Compound & Symmetry & Case & experimental value & Method & Remark & Result \\
\hline
Ho3O6Rh & R-3 & - & - & r²SCAN & 4f levels left out & calculated bandgap energy 2.3 eV \\
CaB4 & P4/mbm & (100) surface & - & DFT-LDA & - & work function φ 3.9 eV \\
CdAu2GeTe2S2 & C2 & (101) surface & - & r²SCAN & - & r2SCAN molecular adsorption energy of H2 -0.08 eV \\
Mo4N3 & Imm2 & (011) surface plane & - & RPBE & on the first side of (011), with the saddle 0.55 eV below the gas & RPBE activation energy for N2 dissociation from the gas phase 0.00 eV \\
C2HfTa2 & Immm & dilute-limit Si incorporation & - & r²SCAN & - & E_sol(Si_C) 2.26 eV; ΔH_sol(Si on C site) at saturation 3.62 eV; relaxation volume of Si on the C site 12.0 Å3 \\
CuCoP2O7 & P1 & - & volume = 10.79 Å³/atom (293 K, diffraction) & r2SCAN+U & - & cell volume per atom 11 Å3/atom \\
CuSn2Sr & Cmcm & - & - & r²SCAN & - & mass per unit volume 6.33 g/cm3; signed distance to the hull of all other phases (positive above) -7 meV per atom; atomization energy per atom 3.52 eV/atom; N(E_F) 0.32 per eV per atom \\
In2SbTe & I4_1/amd & - & - & r2SCAN+rVV10 & - & ΔE_f -0.3 eV/atom \\
Ac2CdHg & Fm-3m & - & - & r²SCAN & the magnetic order is undecided & maximum on-site magnetic moment 0.09 μ_B; saturation magnetic polarisation J_s 0.04 T; abs(P(E_F)) 40 %; E(lowest non-FM order) − E(FM) 3 meV per magnetic atom \\
1:2 ordered perovskite Ba3CaNb2O9 & - & - & - & HSE & - & calculated minimum vertical gap between the valence and conduction bands 4.43 eV; calculated electronic band gap E_g with SOC included 4.29 eV \\
GdPtZn2 & Cmcm & - & - & r²SCAN & - & rigidity modulus 28 GPa; elastic modulus (E) 75 GPa \\
Al4LaNi2Zn & Immm & Cl_{i} & - & r²SCAN & - & single-atom chlorine binding energy in the host -0.33 eV; volume occupied by a single inserted Cl atom 27.9 Å3; net spin moment change of the simulation cell after inserting one chlorine atom 0.00 μ_B \\
CuKTe3Ti & P2_1/m & - & - & r2SCAN+rVV10 & - & bulk modulus B 29 GPa \\
inverse trirutile Cr2O6W & P4_2/mnm & (110) surface plane & - & r2SCAN+U & - & surface energy σ 1.3 J/m^2 \\
Hf14Al28C35Cl & R3 & no spin & - & r²SCAN & - & cell volume per atom 12 Å3/atom \\
SSb2Te2 & R-3m & orbitals: S Sb Te & - & r2SCAN+D4 & - & Te p contribution to the monolayer conduction band minimum 24 % \\